DFT results

Formula	Space group	Case	Method	Remark	Work function Φ [eV]	measured
HfTaSe$_4$	-	Cl dopant on a Se site (ClSe) (next to 1 Hf and 2 Ta) in a sheet, with 4.17% chlorine and -3% equibiaxial strain in the sheet plane	PBE	-	5.01	-
TiGeSi	C2/c	(001) surface, 4.3 Å film	PBEsol	-	3.95	-
TiH$_2$ (titanium hydride)	-	(110) slab, ~8 Å thick	r2SCAN	-	3.09	-
NaMoSO(11$\bar{2}$0)	R3m, No. 160	slab thickness = 7.6 Å	AM05	-	2.43	-
Mo$_3$CrN$_4$(10$\bar{1}$0)	P$\bar{3}$m1, No. 164	slab thickness = 12.2 Å	PBEsol	doubtful	4.86	-
HfTaO$_4$(11$\bar{2}$0)	R$\bar{3}$m, No. 166	slab thickness = 3.5 Å	PBE	-	2.78	-
CoCu2	I4/mmm	(001) surface, 16.5 Å film	LDA	-	4.99	-
fcc palladium(111)	-	slab thickness = 9.0 Å	PBE	-	5.29	work function = 5.44 eV ((111) face)